Calculated properties

Formula, Symmetry, System, Method, Remark, Result, experiment
Pt, -, -, PBEsol, -, average DOS within approximately ±0.2 eV of the Fermi level 1.790 states/eV per atom; mean magnitude of the group velocity on the Fermi surface 4.316 10⁵ m/s; directionally averaged bare plasma frequency 8.908 eV; ρ0λ averaged over transport directions 3.433 10⁻¹⁶ Ω m², "plasma energy = 5.15 eV (fcc, optical)"
monoclinic HfZrSb, C2/c, -, PBEsol, -, average DOS within approximately ±0.4 eV of the Fermi level 0.656 states/eV per atom; mixing energy relative to Zr2Sb and Hf2Sb in the I4/mmm structure 0.303 meV atom⁻¹, -
CaLa2AgAl3Ge2, Amm2, -, MS-PBEl, -, average DOS within approximately ±0.2 eV of the Fermi level 0.437 states/eV per atom, -
Ti2Rh, I4/mmm, -0.5% biaxial strain in the (100) plane, PET-MAD-S 1.6 (machine-learned potential), without LO-TO splitting, highest phonon wavenumber at q = 0 (without LO–TO splitting) 335 cm^-1, -
gamma-Ge3N4, -, +3% [111] uniaxial strain, HSE06, -, calculated band-gap energy 2.98 eV, -
monoclinic MgMoSe4, C2/c, -, rVV10, -, average DOS within approximately ±0.4 eV of the Fermi level 0.409 states/eV per atom, -
monoclinic Au2Pd2In, C2/m, -, r2SCAN, -, average DOS within approximately ±0.2 eV of the Fermi level 0.345 states/eV per atom; ρ0λ averaged over transport directions 9.450 10⁻¹⁶ Ω m², -
monoclinic GaS, C2/m, -, rVV10, -, V/N 22.4 A^3/atom, GaS (P63/mmc): volume = 21.57 Å³/atom (diffraction)